DFT results

ordered Mg0.5Zn1.5Hf [No. 123] by r2SCAN -> V/N 17 Å³ per atom
Mo4W2Nb3 [No. 164] by r2SCAN -> formation energy per atom -0.1 eV/atom
TiLi2OS2 [No. 14] by r2SCAN shifted to the HSE06 gap -> E_onset (direct absorption, α = 1/μm) 3.47 eV, calculated absorption onset energy minus bandgap 0.14 eV, E_onset (direct absorption, α = 10/μm) 3.62 eV, direct-transition absorption coefficient α(589 nm) 0.00 per μm, photovoltaic efficiency limit of a 0.5 μm film from direct optical transitions 1.3 %
HgBiYO4 [No. 12] by r2SCAN -> mean atoms-in-molecules (AIM) charge on Y 2.24 e, mean atoms-in-molecules (AIM) charge on Bi 1.97 e, mean atoms-in-molecules (AIM) charge on Hg 0.87 e, mean atoms-in-molecules (AIM) charge on O -1.27 e
OsFr2Cl6 [No. 225] by HSE06 -> calculated electronic band gap 1.6 eV
LaSbSe [No. 44] by HSE06 -> calculated fundamental gap including spin–orbit effects 0.00 eV
MoW2Nb [No. 71] by r2SCAN -> bandwidth of hyperbolic dispersion 0.00 eV, mean imaginary part of the interband dielectric function from 800 to 2500 nm 32
ThB4 [No. 127] by r2SCAN -> partial DOS of Th 6d states at E_F per eV and Th atom 0.26, partial DOS of Th 5f states at E_F per eV and Th atom 0.34, partial DOS of B 2p states at E_F per eV and B atom 0.099
ZnPd7Ca2P3 [No. 119] by r2SCAN -> d_NN(Pd–P) 2.30 Å, nearest-neighbour Pd–Pd distance 2.74 Å, d_NN(Pd–Zn) 2.74 Å, d_NN(Ca–P) 3.05 Å
Gd2O2Se [No. 194] by HSE06 -> calculated minimum direct energy gap 3.12 eV; vs measured: Gd2O2Se (P-3m1): band gap 3.6 eV (powder)
TiScK2As2O [No. 71] by HSE06 -> largest absolute integrated magnetization in any Ti atomic sphere 0.71 Bohr magnetons
Co2FeHfB [No. 123] by r2SCAN -> real part of the relative permittivity at 633 nm 12, imaginary part of the dielectric function at 633 nm 21
(NH4)4P4S8·2H2O [No. 55] by r2SCAN+rVV10 -> number of 2p electrons per oxygen atom in filled states 5.0, occupied O 2p band center relative to the valence band maximum -5.24 eV, number of 3p electrons per sulfur atom in filled states 4.6, occupied S 3p band center relative to the valence band maximum -1.80 eV
Cd2VO7P [No. 8] by r2SCAN -> electron density-of-states effective mass 9.1 m_0, effective conduction band density of states (300 K) 6.9e+20 per cm³, energy separation between the two lowest conduction bands 0.17 eV, hole effective mass 2.3 m_0, hole density-of-states effective mass 3.2 m_0, effective density of states at the valence band edge at 300 K 1.4e+20 per cm³
Ni3W4Y2C3 [No. 15] by r2SCAN -> V/N 14 Å³ per atom
NaNH3I [No. 11] by r2SCAN+rVV10 -> d_NN(N–H) 1.02 Å, d_NN(Na–N) 2.39 Å, d_NN(H–I) 2.91 Å
AuRh2Sc2 [No. 127] by r2SCAN -> Im ε_inter at ħω = 0.5 eV 72, Im ε_inter at ħω = 0.75 eV 46, Im ε_inter at ħω = 1 eV 36, Im ε_inter at ħω = 1.25 eV 32, Im ε_inter at ħω = 1.5 eV 28, Im ε_inter at ħω = 2 eV 20
Mo2V2Nb [No. 166] by r2SCAN -> Im ε_inter at ħω = 0.5 eV 113, Im ε_inter at ħω = 0.75 eV 94, Im ε_inter at ħω = 1 eV 59, Im ε_inter at ħω = 1.25 eV 39, Im ε_inter at ħω = 1.5 eV 35, Im ε_inter at ħω = 2 eV 30
Zr6CuN4 [No. 63] by r2SCAN -> bulk resistivity times mean free path along the axis where the product is largest 25.4 ×10⁻¹⁶ Ω m²
ordered K0.5Na0.5VO3 [No. 15] by r2SCAN -> mean Bader atomic volume of potassium 18.9 Å3, mean Bader atomic volume of sodium 8.3 Å3, mean Bader atomic volume of vanadium 7.7 Å3, mean Bader atomic volume of oxygen 17.7 Å3
CaCsAsS4 [No. 11] by r2SCAN+rVV10 -> mean atoms-in-molecules (AIM) charge on Cs 0.84 e, mean atoms-in-molecules (AIM) charge on Ca 1.55 e, mean atoms-in-molecules (AIM) charge on As 1.19 e, mean atoms-in-molecules (AIM) charge on S -0.90 e
Ag5ZnGa [P4/mmm] by r2SCAN -> number of 4p electrons per gallium atom in filled states 2.6, occupied Ga 4p band center relative to the Fermi level -3.18 eV
Y6C2O2N [No. 12] by r2SCAN -> second-order elastic constant C44 74.9 GPa, second-order elastic constant C55 78.6 GPa, second-order elastic constant C66 90.7 GPa, second-order elastic constant C15 6.0 GPa, second-order elastic constant C25 -8.3 GPa, second-order elastic constant C35 -0.3 GPa
C12H12CdN10O2 [P21/c] by r2SCAN+rVV10 -> formation energy per atom -0.1 eV/atom